First-principles data

DFT (PBEsol) gives MoTiS2Se2 in P3m1, No. 156 (on the lattice of WMoS2Se2) a density of states within about 0.2 eV of the Fermi energy of 0.271 states/eV per atom.

DFT-LDA predicts that Mg2Zn3O5 in R3m has a hole conductivity effective mass (directional harmonic mean) of 0.830 m_0.

DFT-LDA predicts that WSeTe in P-6m2, No. 187 (P-6m2 order with 7% unlike pairs) (remark: doubtful: it includes the strain energy of another functional's geometry) has an E_f of -0.32 eV/atom.

PET-OMAD-S (machine-learned potential) predicts that AlB2 (aluminum diboride) in P6/mmm, No. 191 (+2.25% biaxial strain in the (10-10) plane) has a V/N of 8.8 Å3/atom.

PBE+D3(BJ) predicts that ZnSn2MgO4 in P4/nmm, No. 129 (at 4 GPa) has a computed minimum direct band gap of 1.465 eV.

HSE06 hybrid DFT gives wurtzite InN in P63mc (at 1.5 GPa) a computed minimum direct band gap of 0.778 eV. In the lab, InN (P63mc) at ambient pressure shows a band gap of 0.7 eV (photoluminescence).

MACE-MPA-0 (machine-learned potential) predicts that moncheite (platinum ditelluride) (remark: doubtful: it includes the strain energy of another functional's geometry) has an E_f of -0.41 eV/atom. As measured, it has a formation enthalpy of -14 kcal/mol (298 K).

DFT (PBEsol) gives W2VCN2 in Cm, No. 8 (+3% biaxial strain in the (010) plane, other dimensions held) a density of states within about 0.2 eV of the Fermi energy of 0.376 states/eV per atom, an E_strain of 49.27 meV atom⁻¹ and a direction-averaged in-plane stress σ_ip (positive for tension) of 26.33 GPa.

DFT-LDA gives L11 NiCu in R-3m (-3.6% biaxial strain in the (0001) plane) a computed band gap E_g of 0.00 eV.

DFT (PBE) predicts that Ru2TaBa3O9 in P4/mmm, No. 123 (remark: not the ground state; doubtful) has a net magnetization of 0.22 μB/atom.

DFT (PBE) predicts that Pt8GeSi7 in Cm has a density of states within about 0.4 eV of the Fermi energy of 0.248 states/eV per atom.

HSE06@PBE gives ZrHfLaNaO6 in I-4, No. 82 a computed minimum direct band gap of 5.883 eV.